Calculated properties

alpha-vanadium oxysulfate
functional: r2SCAN+U
remark: the magnetic order is undecided
maximum atomic magnetic moment μ_max: 0.73 Bohr magnetons
spontaneous magnetization: 0.15 T
lowest energy among non-FM spin configurations, referenced to FM: 1 meV per magnetic atom

tetragonal CdNi₂O₄ (space group No. 141)
functional: r²SCAN
remark: the magnetic order is undecided
maximum atomic magnetic moment μ_max: 0.87 Bohr magnetons
spontaneous magnetization: 0.31 T
magnitude of the spin polarisation P at the Fermi energy: 100 %
lowest energy among non-FM spin configurations, referenced to FM: 4 meV per magnetic atom

SrLaMgReO6 (space group P21)
functional: r²SCAN
remark: the magnetic order is undecided
maximum atomic magnetic moment μ_max: 0.86 Bohr magnetons
spontaneous magnetization: 0.19 T
magnitude of the spin polarisation P at the Fermi energy: 100 %
lowest energy among non-FM spin configurations, referenced to FM: 2 meV per magnetic atom

tetragonal Mn₄AuZn (space group No. 123)
functional: r²SCAN
maximum atomic magnetic moment μ_max: 3.94 Bohr magnetons
spontaneous magnetization: 0.00 T
magnitude of the spin polarisation P at the Fermi energy: 0.0 %
lowest energy among non-FM spin configurations, referenced to FM: -274.5 meV per magnetic atom

monoclinic Na₂WCl₆ (space group No. 14)
functional: r2SCAN+rVV10
maximum atomic magnetic moment μ_max: 1.18 Bohr magnetons
spontaneous magnetization: 0.00 T
lowest energy among non-FM spin configurations, referenced to FM: -2 meV per magnetic atom

PtGa2MoO6 (space group Cmmm)
functional: HSE
maximum atomic magnetic moment μ_max: 1.17 Bohr magnetons
spontaneous magnetization: 0.00 T

rhombohedral Ca₄FeO₅ (space group No. 166)
functional: r2SCAN+U
maximum atomic magnetic moment μ_max: 3.54 Bohr magnetons
spontaneous magnetization: 0.00 T
lowest energy among non-FM spin configurations, referenced to FM: -13 meV per magnetic atom

rhombohedral sodium tetrafluoroferrate(III) (space group No. 148)
functional: r²SCAN
maximum atomic magnetic moment μ_max: 4.00 Bohr magnetons
spontaneous magnetization: 0.00 T
lowest energy among non-FM spin configurations, referenced to FM: -120 meV per magnetic atom

trigonal MnFeAl (space group No. 156)
functional: r²SCAN
maximum atomic magnetic moment μ_max: 3.40 Bohr magnetons
spontaneous magnetization: 1.73 T
magnitude of the spin polarisation P at the Fermi energy: 9 %
lowest energy among non-FM spin configurations, referenced to FM: 37 meV per magnetic atom

Na3NiFe2O6 (space group C2/m)
functional: r2SCAN+U
remark: the magnetic order is undecided
maximum atomic magnetic moment μ_max: 3.97 Bohr magnetons
spontaneous magnetization: 0.00 T
lowest energy among non-FM spin configurations, referenced to FM: -1 meV per magnetic atom

tetragonal Li₂NiTiO₄ (space group No. 119)
functional: r²SCAN
maximum atomic magnetic moment μ_max: 1.56 Bohr magnetons
spontaneous magnetization: 0.00 T
lowest energy among non-FM spin configurations, referenced to FM: -113 meV per magnetic atom

monoclinic Gd₂MgGeO₆ (space group No. 14)
functional: r²SCAN
maximum atomic magnetic moment μ_max: 6.86 Bohr magnetons
spontaneous magnetization: 0.00 T
lowest energy among non-FM spin configurations, referenced to FM: -2 meV per magnetic atom

Li3Cr3VO8 (space group C2/m)
functional: r2SCAN+U
maximum atomic magnetic moment μ_max: 2.42 Bohr magnetons
spontaneous magnetization: 0.17 T
lowest energy among non-FM spin configurations, referenced to FM: -32 meV per magnetic atom

tetragonal KMn₄Sb₃ (space group No. 123)
functional: r²SCAN
maximum atomic magnetic moment μ_max: 4.18 Bohr magnetons
spontaneous magnetization: 0.00 T
lowest energy among non-FM spin configurations, referenced to FM: -287 meV per magnetic atom

orthorhombic chromium sulfur bromide (space group No. 59)
functional: r2SCAN+rVV10
remark: the magnetic order is undecided
maximum atomic magnetic moment μ_max: 2.78 Bohr magnetons
spontaneous magnetization: 0.52 T
lowest energy among non-FM spin configurations, referenced to FM: 0.0 meV per magnetic atom
expt.: ordered moment 3.09 μB (orthorhombic FeOCl-type, for Cr, 1.8 K, neutron powder diffraction), saturation moment per atom 0.9167 μB (orthorhombic layered van der Waals, single crystal, in a saturating field, magnetization)

monoclinic Na₂CuFe₃O₈ (space group No. 12)
functional: r²SCAN
maximum atomic magnetic moment μ_max: 3.87 Bohr magnetons
spontaneous magnetization: 0.51 T
magnitude of the spin polarisation P at the Fermi energy: 71 %
lowest energy among non-FM spin configurations, referenced to FM: -38.2 meV per magnetic atom